Crystal & Space group & Case & Functional & Remark & Result & observed \\
\hline
CdHgSTe & R3m & substitutional Ag on the Cd site, 1 out of 7 & MACE-MPA-0 (machine-learned potential) & - & energy of substitution 1.0 eV & - \\
Pb₃GeSi₃C₅ & P3m1 & neutral Si vacancy (site 3 of 3), 36-atom supercell, referenced to the pure elements & DFT (PBE) & - & ΔE_f 0.6 eV & - \\
GeSiN₂O & P1 & neutral N vacancy (next to 2 Ge and 1 Si), 30-atom supercell, referenced to the pure elements & DFT (PBEsol) & doubtful: it relaxed to a cell whose proportions differ from the given one's by over 8% & ΔE_f 3.8 eV & - \\
TaNb₂CN₂ & C2 & substitutional O on the C site, at a (100) biaxial strain of +2.4% (ordered structure's axes), site fraction 1/4 & DFT (LDA) & - & a-axis lattice constant 6.332 Å; b-axis lattice constant 5.227 Å; cell length c 4.193 Å; doped-site bond distance d_avg, averaged over the 6 nearest neighbours 2.266 Å; relative change in mean atomic volume 0.006 % & - \\
WGeSi & I4mm & substitutional As on the Ge site, 1 out of 9 & DFT (PBE) & - & N(E) within ~0.4 eV of E_F 0.210 states/eV per atom & - \\
alpha-gallia & R3̄c & substitutional N on the O site, 16.7% N substitution & DFT (r2SCAN) & - & total spin magnetic moment of the cell 1 μ_B; largest atomic spin magnetic moment 0.621 μ_B & - \\
wolframite-type manganese(II) molybdate & P2/c & (001) facet, t_film = 7.5 Å & LDA+U & not the ground state & net magnetization 0.8 μB per atom & - \\
calcium manganese silicide CaMnSi & P4/nmm & neutral Si vacancy, 24-atom supercell, referenced to the pure elements & DFT (PBEsol) & - & ΔE_f 3.2 eV & - \\
CoFe & Cmmm & (100) surface, 5.6 Å film & DFT (PBEsol) & - & net magnetization 2.3 μB per atom & - \\
Cu₄Cd₂Sn₂Te₇S & Cm & - & DFT (PBEsol) & - & ΔE_f -0.2 eV atom⁻¹ & - \\
α-elemental gallium & - & (001) facet, t_film = 13.4 Å & RPBE & doubtful & N(E) within ~0.2 eV of E_F 0.214 states/eV per atom & - \\
tetragonal moly disilicide & - & (001) facet, t_film = 11.8 Å & WC & - & N(E) within ~0.2 eV of E_F 0.369 states/eV per atom & - \\
hafnium zirconium nitride HfZr₄N₅ & Immm & - & r²SCAN+rVV10 & doubtful: it includes the strain energy of another functional's geometry & ΔE_f -2.1 eV atom⁻¹ & - \\
tin germanide SnGe & P6₃mc & neutral Ge vacancy, 36-atom simulation cell & DFT (PBEsol) & - & N(E) within ~0.4 eV of E_F 0.196 states/eV per atom & - \\
SnPb₂CdZnSe₅ & Cm & - & HSE06@PBE & - & computed electronic band gap 0.8 eV & - \\
GaAl3O6 & R3 & neutral Al vacancy (site 3 of 3), 40-atom cell, from the pure elements & SevenNet-0 (machine-learned potential) & - & ΔE_f 11.4 eV & - \\
Cd₂Zn₄S₃Te₃ & Cm & - & PBE0@PBE & - & computed largest energy gap near the Fermi level 2.179 eV; computed E_LUMO − E_HOMO 2.179 eV & - \\
InGaNAs & - & (11-20) film, about 7 Å thick (on the ordered crystal's own axes), with Sb for the outermost As & HSEsol & - & computed minimum vertical band gap 0.553 eV & - \\
BaCu & P63/mmc & (10-10) surface, 11.6 Å film & DFT (PBE) & - & work function φ 2.7 eV & BaCu (P63/mmc): work function = 2.5 eV \\
hafnium zirconium tin sulfide HfZrSnS₆ & - & 2D form & DFT (r2SCAN) & - & electron affinity 5.4 eV & - \\
Ti6GaAl5 & C2/m & (001) surface, 5.9 Å film & PW91 & doubtful: it includes the strain energy of another functional's geometry & surface energy γ 1.7 J m⁻² & - \\
tin germanide SnGe₃ & Cm & - & DFT (PBEsol) & - & N(E) within ~0.4 eV of E_F 0.102 states/eV per atom & - \\
Li3Sb & Fm-3m & neutral Sb vacancy, 64-atom cell, Li-rich & DFT (PBE) & doubtful: it includes the strain energy of another functional's geometry & ΔE_f 0.8 eV & - \\
ZrBrCl & P4/nmm & neutral Cl vacancy, 24-atom cell & BLYP & doubtful & N(E) within ~0.4 eV of E_F 1.050 states/eV per atom & - \\